Calculated properties

| crystal | symmetry | case | method | remark | result | expt. |
|---|---|---|---|---|---|---|
| rock-salt MgS | - | at 10 GPa | PET-OMAD-S (machine-learned potential) | - | modulus of rigidity (Hill average) 72.94 GPa; Young's modulus (Voigt–Reuss–Hill average) 176.3 GPa; C$_{11}$ 226.2 GPa; C$_{12}$ 38.02 GPa; C$_{44}$ 61.46 GPa; ν$_H$ 0.208 | - |
| As1 Ga1 | - | biaxially strained by -1.2% in the (001) plane | DFT (PBEsol) | - | modulus of rigidity (Hill average) 43.48 GPa; Young's modulus (Voigt–Reuss–Hill average) 109.0 GPa; ΔE vs. the undeformed cell 2.436 meV/atom; mean biaxial stress (tension positive) -1.439 GPa; ν$_H$ 0.253 | unstrained As1 Ga1 (F-43m): shear modulus = 46.6 GPa, Young's modulus = 116 GPa, Poisson's ratio = 0.244 (isotropic average of measured elastic constants) |
| Al1 N1 | - | -0.75% uniaxial strain parallel to [11$\bar{2}$0] | DFT (PBEsol) | - | modulus of rigidity (Hill average) 119.6 GPa; Young's modulus (Voigt–Reuss–Hill average) 300.3 GPa; ΔE vs. the undeformed cell 0.605 meV/atom; uniaxial tensile stress (negative in compression) -2.420 GPa; ν$_H$ 0.256 | unstrained Al1 N1 (P63mc): shear modulus = 137 GPa (ceramic, 298 K, hot-pressed), Poisson's ratio = 0.25 (ceramic, hot-pressed); unstrained Al1 N1 (hexagonal, P63mc): Young's modulus = 310 GPa |
| N2 Ta1 V1 | No. 44 | - | DFT (PBEsol) | - | modulus of rigidity (Hill average) 253.7 GPa; Young's modulus (Voigt–Reuss–Hill average) 614.9 GPa; ν$_H$ 0.212; polycrystalline longitudinal sound velocity 7.848 km/s; speed of sound (shear waves, polycrystal) 4.746 km/s; θ$_D$ from the mean sound velocity 735.5 K | - |
| Na2In2Se3S | Cm | - | DFT (PBEsol) | - | modulus of rigidity (Hill average) 26.29 GPa; Young's modulus (Voigt–Reuss–Hill average) 65.74 GPa; maximum phonon frequency at Γ (simulation cell) 239.1 cm⁻¹; energy of mixing ΔE$_{mix}$ (reference states: NaInS$_2$ and NaInSe$_2$, both in space group R$\bar{3}$m) 6.129 meV/atom; ν$_H$ 0.251; polycrystalline longitudinal sound velocity 4.010 km/s | - |
| hexagonal diamond Si | - | - | DFT (PBEsol) | - | modulus of rigidity (Hill average) 60.44 GPa; Young's modulus (Voigt–Reuss–Hill average) 149.3 GPa; ΔE vs. the cubic diamond phase 9.21 meV/atom; ν$_H$ 0.235; empirically estimated Vickers hardness 9.127 GPa | Si (Fd-3m): shear modulus = 65 GPa (single crystal, approximate), Young's modulus = 169 GPa (single crystal, bulk crystal); Si (cubic, Fd-3m): Knoop hardness = 1150 kgf/mm² (298 K); Si (diamond, Fd-3m): Poisson's ratio = 0.22 (single crystal) |
| wurtzite ZnS | No. 186 | -0.5% uniaxial strain parallel to [0001] | DFT (PBEsol) | - | modulus of rigidity (Hill average) 33.76 GPa; Young's modulus (Voigt–Reuss–Hill average) 88.91 GPa; C$_{11}$ 128.1 GPa; C$_{12}$ 62.18 GPa; C$_{13}$ 48.89 GPa | unstrained ZnS (P63mc): shear modulus = 33.3 GPa (single crystal), Young's modulus = 87.3 GPa (single crystal), C12 = 59 GPa (single crystal, ultrasonic), C13 = 46 GPa (single crystal, ultrasonic); unstrained ZnS (wurtzite (2H), P63mc): C11 = 124 GPa (single crystal, 298 K) |
| Ga1 N3 Sc2 | No. 139 | - | DFT (PBEsol) | - | modulus of rigidity (Hill average) 145.3 GPa; Young's modulus (Voigt–Reuss–Hill average) 354.6 GPa; C$_{11}$ 421.7 GPa; C$_{12}$ 69.08 GPa; C$_{13}$ 137.1 GPa | - |
| Al4AsP3 | P-43m | - | DFT (LDA) | - | modulus of rigidity (Hill average) 45.89 GPa; Young's modulus (Voigt–Reuss–Hill average) 117.0 GPa; maximum phonon frequency at Γ (simulation cell) 430.4 cm⁻¹; energy of mixing ΔE$_{mix}$ (reference states: AlP and AlAs, both in space group F$\bar{4}$3m) 5.044 meV/atom; ν$_H$ 0.274; empirically estimated Vickers hardness 6.930 GPa | - |
| Al1 Ga1 N2 | No. 166 | - | DFT (PBEsol) | - | modulus of rigidity (Hill average) 178.3 GPa; Young's modulus (Voigt–Reuss–Hill average) 431.6 GPa; C$_{11}$ 543.5 GPa; C$_{12}$ 123.1 GPa; C$_{13}$ 78.31 GPa | - |
| Ag1 Al1 Cu1 Ti1 | No. 99 | - | SevenNet-0 (machine-learned potential) | doubtful: it relaxed to a cell whose proportions differ from the given one's by over 8% | modulus of rigidity (Hill average) 37.29 GPa; Young's modulus (Voigt–Reuss–Hill average) 102.0 GPa; C$_{11}$ 155.9 GPa; C$_{12}$ 109.8 GPa; C$_{13}$ 119.7 GPa; C$_{33}$ 145.3 GPa | - |
| GaAlP2 | P3m1 | -1% uniaxial strain along [0001] | DFT (PBEsol) | - | modulus of rigidity (Hill average) 47.60 GPa; Young's modulus (Voigt–Reuss–Hill average) 121.0 GPa; C$_{11}$ 157.0 GPa; C$_{12}$ 59.22 GPa; C$_{13}$ 43.98 GPa | - |